Simulation summary

SrBiO2I in Cmcm, +1% biaxial strain in the (010) plane, other dimensions held by PBE0@PBE → calculated band gap E<sub>g</sub> 4.51 eV
ordered MgS<sub>0.625</sub>Se<sub>0.375</sub> in P3m1, no. 156 by DFT-r2SCAN → calculated band gap E<sub>g</sub> 3.38 eV
In3P2As in I-4m2 by GW (G0W0 from PBE) → calculated band gap E<sub>g</sub> 0.95 eV
ordered W<sub>0.75</sub>Mo<sub>0.25</sub>SeTe in Pmm2, no. 25, under uniaxial strain of -3% in the [001] direction by GW (G0W0 from PBE) → calculated band gap E<sub>g</sub> 1.01 eV
α-Si3N4 in P31c, -0.75% biaxial strain in the (0001) plane by DFT-PBEsol → calculated band gap E<sub>g</sub> 4.80 eV; vs experiment: unstrained Si3N4 (P31c): optical gap = 5.6 eV (powder, diffuse reflectance edge)
GaAlO<sub>3</sub> in Cm, no. 8 by DFT-r2SCAN → calculated band gap E<sub>g</sub> 3.91 eV; vs experiment: GaAlO3 (alloy, R-3c): band gap = 6.45 eV (film, XPS energy-loss onset)
ordered In<sub>0.75</sub>Al<sub>0.25</sub>P<sub>0.5</sub>Sb<sub>0.5</sub> in Amm2, no. 38, keeping the Ga<sub>3</sub>AlP<sub>2</sub>Sb<sub>2</sub> lattice by DFT-PBE → calculated band gap E<sub>g</sub> 0.31 eV
W2MoS3Se3 in Cm, +0.75% biaxial strain in the (001) plane by optB86b-vdW → calculated band gap E<sub>g</sub> 0.78 eV
Li<sub>2</sub>P<sub>3</sub> in C2/m, no. 12 by DFT-HSE06 → calculated band gap E<sub>g</sub> 1.50 eV
YSc<sub>4</sub>N<sub>5</sub> in C2/m, no. 12, (001) biaxial strain, ε = +2% by DFT-r2SCAN → calculated band gap E<sub>g</sub> 0.34 eV
B<sub>2</sub>HfO<sub>5</sub> in P2<sub>1</sub>/c, no. 14, applied [001]–[010] shear of +6.75% by HSE06@PBE → calculated band gap E<sub>g</sub> 6.30 eV
ScSbSeTe2 in Cm by PBE+D3(BJ) → calculated band gap E<sub>g</sub> 0.36 eV
rutile tin(IV) oxide by GW (G0W0 from PBE) → calculated band gap E<sub>g</sub> 1.96 eV; vs experiment: band gap = 3.54 eV (rutile, 298 K, direct)
ordered Ga<sub>1.5</sub>Al<sub>0.5</sub>O<sub>3</sub> in R3, no. 146 by HSE06@PBE → calculated band gap E<sub>g</sub> 5.07 eV; vs experiment: Ga1.5Al0.5O3 (alloy, monoclinic beta, C2/m): band gap = 5.15 eV (film, XPS energy loss onset)
BaPbZr2O6 in P4/mmm, at 9 GPa by DFT (LDA) → calculated band gap E<sub>g</sub> 3.45 eV
AuS in Fm-3m by DFT-PBE → calculated band gap E<sub>g</sub> 0.00 eV
ordered Hf<sub>0.75</sub>Zr<sub>0.25</sub>S<sub>0.75</sub>Se<sub>1.25</sub> in P3m1, no. 156, (0001) biaxial strain, ε = +1.2% by DFT-PBE → calculated band gap E<sub>g</sub> 0.34 eV
MgZnF4 in Cmmm by DFT-PBEsol → calculated band gap E<sub>g</sub> 4.73 eV
CsAlSiO<sub>4</sub> in Pna2<sub>1</sub>, no. 33 by DFT-PBE → calculated band gap E<sub>g</sub> 4.77 eV
cubic LaAlO3 in Pm-3m, +1.2% biaxial strain in the (111) plane by HSE06@PBE → calculated band gap E<sub>g</sub> 5.10 eV; vs experiment: unstrained LaAlO3 (R-3c): band gap = 5.6 eV (single crystal, optical measurement)
ordered Zn<sub>2</sub>Ge<sub>0.5</sub>Si<sub>0.5</sub>O<sub>4</sub> in I-4, no. 82, under uniaxial strain of +4.5% in the [100] direction by DFT-PBEsol → calculated band gap E<sub>g</sub> 2.22 eV
CsKY2Cd2N4 in I-42m by HSE06@PBE → calculated band gap E<sub>g</sub> 1.07 eV
GeSiN2O in Cm by DFT-PBEsol → calculated band gap E<sub>g</sub> 3.44 eV
ordered GeS<sub>0.25</sub>Se<sub>0.75</sub> in Pm, no. 6, (001) biaxial strain, ε = -0.8% by HSE06@PBE → calculated band gap E<sub>g</sub> 1.18 eV; vs experiment: GeS0.25Se0.75 (alloy, Pnma): band gap = 1.27 eV (nanostructure, diffuse reflectance)
NaAlSi<sub>2</sub>O<sub>6</sub> jadeite, (001) biaxial strain, ε = -1.5% by DFT-PBE → calculated band gap E<sub>g</sub> 5.42 eV
cubic perovskite YAlO3 in Pm-3m by GW (G0W0 from PBE) → calculated band gap E<sub>g</sub> 4.58 eV
CoAl<sub>7</sub> in P2/m, no. 10, (001) biaxial strain, ε = +1.5% by DFT-PBE → calculated band gap E<sub>g</sub> 0.00 eV
α-bismuth iron oxide, (0001) biaxial strain, ε = -1.5% by RPBE (remark: not the ground state) → calculated band gap E<sub>g</sub> 0.00 eV
ScAlGaN<sub>3</sub> in Cm, no. 8 by PBE0 → calculated band gap E<sub>g</sub> 4.87 eV
WMoSe4 in P-3m1 by LDA (VWN) → calculated band gap E<sub>g</sub> 0.72 eV; vs experiment: Mo0.5W0.5Se2 (monolayer, P63/mmc): optical gap = 1.63 eV (monolayer, 12 K, photoluminescence)
Cr2O3 in R-3c by r2SCAN0 → calculated band gap E<sub>g</sub> 5.88 eV; vs experiment: band gap = 3.5 eV (eskolaite)
NaBSe<sub>2</sub> in Cm, no. 8, at 5 gigapascals by optB88-vdW → calculated band gap E<sub>g</sub> 0.00 eV